First-principles data

## AlGaS3 [Cc, no. 9]
r2SCAN+D4 results
cell volume per atom: 21.4 Å3/atom

## GaZnLa [P-6m2, no. 187]
r²SCAN results
cell volume per atom: 23.0 Å3/atom

## Pt5PdHf2 [P-62m, no. 189]
r²SCAN results
cell volume per atom: 16.0 Å3/atom

## LuGe [Cmcm]
GGA-PBE results
cell volume per atom: 21.4 Å3/atom

## K3HfBeP3 [Pmn21], no spin
r2SCAN+rVV10 results
cell volume per atom: 25.1 Å3/atom

## CdI [P-3m1, no. 164]
r2SCAN+rVV10 results
cell volume per atom: 37.1 Å3/atom

## ReWAlO8 [P2/m, no. 10]
r²SCAN results
cell volume per atom: 14.8 Å3/atom

## SnZr2H3 [P4/nmm, no. 129]
r²SCAN results
cell volume per atom: 13.3 Å3/atom

## Al2Be3Fe [R-3m, no. 166]
r²SCAN results
cell volume per atom: 10.3 Å3/atom

## Zn2AuRh [I4/mmm, no. 139]
r²SCAN results
cell volume per atom: 14.3 Å3/atom

## PbFCl-type BaIF
rev-vdW-DF2 results
cell volume per atom: 28.5 Å3/atom
expt.: volume 28.74 Å³/atom (diffraction)

## WBi2O6 [Pca21, no. 29]
r²SCAN results
cell volume per atom: 13.9 Å3/atom
expt.: volume 13.53 Å³/atom (296 K, diffraction)

## Pb3ZnTiGe4O14 [C2]
GGA-PBEsol results
cell volume per atom: 13.6 Å3/atom

## Ba2Rh3Cu [R-3m]
r²SCAN results
cell volume per atom: 20.1 Å3/atom

## Tl5Pd11 [P4/mmm, no. 123]
r²SCAN results
cell volume per atom: 17.1 Å3/atom

## Pd6LaCa [P4/mmm, no. 123]
BEEF-vdW results
cell volume per atom: 18.9 Å3/atom